With vdW-DF2, we obtain for Hg3As2I2 (C2/m) (pressurized to 2 GPa) a volume of 34 Å3/atom.
Calculations on InGa2BSb4 (Pm) (ε_biax = +3% in the (001) plane) with MACE-MPA-0 (machine-learned potential) yield a volume of 29 Å3/atom.
Calculations on MnZn2CoSe4 (P-42m) (uniaxially strained by +1.5% along [001]) with PBEsol (remark: doubtful) yield a volume of 21 Å3/atom.
Experimentally, unstrained ZnSe (F-43m) has a volume of 22.55 Å³/atom (diffraction). With Stillinger-Weber (force field), we obtain for ZnSe (uniaxially strained by +4.5% along [110]) a volume of 23 Å3/atom.